DFT results

| compound | space group | system | method | remark | result | observed |
|---|---|---|---|---|---|---|
| Zn4P6N12O | #217 | Sb-on-Zn substitution, substitution level 1/8 | LDA | - | theoretical widest gap in the density of states around EF 2.526 eV; theoretical highest occupied to lowest unoccupied eigenvalue gap 0.000 eV | - |
| Ag3TaSe2Te2 | #35 | neutral Te vacancy, 32-atom simulation cell | HISS | - | theoretical widest gap in the density of states around EF 2.253 eV; theoretical highest occupied to lowest unoccupied eigenvalue gap 2.253 eV | - |
| Hf9Se2S16 | #160 | widely separated impurity pair | DD-r2SCANH | - | theoretical widest gap in the density of states around EF 2.148 eV; theoretical highest occupied to lowest unoccupied eigenvalue gap 2.148 eV | - |
| vacancy-ordered double perovskite rubidium hexabromotitanate(IV) | - | - | DD-RSH-CAM | - | theoretical widest gap in the density of states around EF 4.178 eV; theoretical highest occupied to lowest unoccupied eigenvalue gap 4.178 eV | - |
| reidite (zirconium orthosilicate) | #88 | - | DSH | - | theoretical widest gap in the density of states around EF 7.301 eV; theoretical highest occupied to lowest unoccupied eigenvalue gap 7.301 eV | ZrSiO4 (body-centred tetragonal, I41/amd): band gap = 6.5 eV (approximate experimental value) |
| SrBi2TiO6 | #146 | Sb-on-Bi substitution (6-fold site), substitution level 1/6 | r2SCANh | - | theoretical widest gap in the density of states around EF 3.468 eV; theoretical highest occupied to lowest unoccupied eigenvalue gap 3.468 eV | - |
| K2NaIrH6 | #225 | - | AK13 | - | theoretical widest gap in the density of states around EF 4.263 eV; theoretical highest occupied to lowest unoccupied eigenvalue gap 4.263 eV | - |
| ThPbI5Br | Cc | Ta substituting for Th, 1 in 4 | HSE06 | - | theoretical widest gap in the density of states around EF 1.277 eV; theoretical highest occupied to lowest unoccupied eigenvalue gap 1.277 eV; net spin magnetisation per cell 1 μ_B; largest atomic spin magnetic moment 0.570 μ_B | - |
| BeCu2SiTe4 | #121 | Se-on-Te substitution, substitution level 1/16 | TPSSh | - | theoretical widest gap in the density of states around EF 0.711 eV; theoretical highest occupied to lowest unoccupied eigenvalue gap 0.711 eV | - |
| In6P2AsSb3 | #6 | Bi-on-Sb substitution (site 3 of 3), substitution level 1/6 | B3LYP | - | theoretical widest gap in the density of states around EF 0.320 eV; theoretical highest occupied to lowest unoccupied eigenvalue gap 0.320 eV | - |
| chalcopyrite-type zinc silicon phosphide | - | - | WC | - | theoretical widest gap in the density of states around EF 1.186 eV; theoretical highest occupied to lowest unoccupied eigenvalue gap 1.186 eV | band gap = 2.08 eV (300 K, pseudodirect, reflectance spectra) |
| Sn2Si5Ge7 | #1 | - | DD-r2SCANH | - | theoretical widest gap in the density of states around EF 0.816 eV; theoretical highest occupied to lowest unoccupied eigenvalue gap 0.816 eV | - |
| chalcopyrite AgInS2 | I-42d | - | ωB97X | - | theoretical widest gap in the density of states around EF 5.662 eV; theoretical highest occupied to lowest unoccupied eigenvalue gap 5.662 eV | band gap = 1.9 eV (chalcopyrite, direct, at unspecified low temperature, electroreflectance) |
| chalcostibite copper antimony disulfide | - | I-on-S substitution (4-fold site), x_I = 6.25% | HSE06 | - | theoretical widest gap in the density of states around EF 0.652 eV; theoretical highest occupied to lowest unoccupied eigenvalue gap 0.000 eV | CuSbS2 (Pnma): band gap = 1.5 eV (direct, p-type) |
| ordered Cd0.125Zn0.875S0.75Se0.25 | #8 | I-on-S substitution (site 1 of 6), substitution level 1/12 | LDA | doubtful: the cell, or its vacuum, may be too small for this result | theoretical widest gap in the density of states around EF 1.247 eV | - |
| Cs3MoO3F3 | #146 | - | B3LYP | - | theoretical widest gap in the density of states around EF 5.989 eV; theoretical highest occupied to lowest unoccupied eigenvalue gap 5.989 eV | - |
| ordered W0.75Mo0.25Se0.5Te1.5 | #187 | neutral Se-on-Te antisite defect (site 1 of 3), 36-atom simulation cell | HSE06 | - | theoretical widest gap in the density of states around EF 0.771 eV; theoretical highest occupied to lowest unoccupied eigenvalue gap 0.771 eV | - |
| Ag9BS6 | P1 | neutral Ag vacancy (site 9 of 9), 32-atom cell | HSE06 | - | theoretical widest gap in the density of states around EF 1.256 eV; theoretical highest occupied to lowest unoccupied eigenvalue gap 0.000 eV | - |
| Zn2Sn2P3As | C2 | Si substituting for P (site 2 of 2), 16.7% Si | HSE06 | - | theoretical widest gap in the density of states around EF 0.728 eV; theoretical highest occupied to lowest unoccupied eigenvalue gap 0.000 eV | - |
| lanthanum sesquiselenide (La2Se3) | #11 | neutral native La interstitial, 30-atom simulation cell | r²SCAN | - | theoretical widest gap in the density of states around EF 0.957 eV; theoretical highest occupied to lowest unoccupied eigenvalue gap 0.000 eV | undoped La2Se3 (I-43d): band gap = 2.3 eV |
| calcium squarate (CaC4O4) | #141 | neutral C vacancy (2-fold site), 36-atom simulation cell | HSE06 | - | theoretical widest gap in the density of states around EF 3.160 eV; theoretical highest occupied to lowest unoccupied eigenvalue gap 3.160 eV; net spin magnetisation per cell 2 μ_B; largest atomic spin magnetic moment 0.700 μ_B | - |
| Cd2HgZnS4 | Pm | - | mBJ | - | theoretical widest gap in the density of states around EF 2.088 eV; theoretical highest occupied to lowest unoccupied eigenvalue gap 2.088 eV | - |
| HfZrO4 | I41md | Ta substituting for Hf, 1 in 4 | PBEsol | - | theoretical widest gap in the density of states around EF 3.942 eV; theoretical highest occupied to lowest unoccupied eigenvalue gap 0.000 eV | - |
| Zn3Ga2Ge3N8 | #81 | - | HSE06 | - | theoretical widest gap in the density of states around EF 2.724 eV; theoretical highest occupied to lowest unoccupied eigenvalue gap 2.724 eV | - |
| LiH3O2 | #12 | neutral H vacancy (site 2 of 2), 48-atom simulation cell | HSE06+D3 | - | theoretical widest gap in the density of states around EF 3.698 eV; theoretical highest occupied to lowest unoccupied eigenvalue gap 3.167 eV; net spin magnetisation per cell 1 μ_B | - |
| Au4Hf2ZrSn4 | Fmm2 | In substituting for Sn (site 1 of 2), 1 in 12 | LDA | - | theoretical widest gap in the density of states around EF 0.284 eV; theoretical highest occupied to lowest unoccupied eigenvalue gap 0.000 eV | - |
| InGa4AlP6 | #25 | neutral Ga vacancy (site 2 of 4), 24-atom simulation cell | HSE06 | - | theoretical widest gap in the density of states around EF 1.608 eV; theoretical highest occupied to lowest unoccupied eigenvalue gap 0.000 eV | - |
| PbZnS2 | #156 | neutral Pb vacancy (3-fold site), 32-atom simulation cell | r2SCAN+rVV10 | - | theoretical widest gap in the density of states around EF 0.326 eV; theoretical highest occupied to lowest unoccupied eigenvalue gap 0.000 eV | - |
| Sr2As | #139 | Ge-on-As substitution, substitution level 1/10 | HSE06 | - | theoretical widest gap in the density of states around EF 0.280 eV; theoretical highest occupied to lowest unoccupied eigenvalue gap 0.000 eV; net spin magnetisation per cell 1 μ_B; largest atomic spin magnetic moment 0.027 μ_B | - |
| Bi2OS2 | #129 | Te-on-S substitution (4-fold site), x_Te = 12.5% | HSE06+D3 | doubtful | theoretical widest gap in the density of states around EF 1.134 eV; theoretical highest occupied to lowest unoccupied eigenvalue gap 1.134 eV | undoped Bi2OS2 (tetragonal layered, CeOBiS2 type, P4/nmm): band gap = 0.99 eV (powder, diffuse reflectance) |
| Ga5Al2As3Sb4 | #44 | neutral As-on-Sb antisite defect (next to 1 Al and 3 Ga), 28-atom simulation cell | HSE06 | - | theoretical widest gap in the density of states around EF 0.725 eV; theoretical highest occupied to lowest unoccupied eigenvalue gap 0.725 eV | - |
| aluminate sodalite Cd4Al6O12S | - | neutral Al vacancy, 46-atom simulation cell | AM05 | - | theoretical widest gap in the density of states around EF 2.020 eV; theoretical highest occupied to lowest unoccupied eigenvalue gap 0.214 eV | - |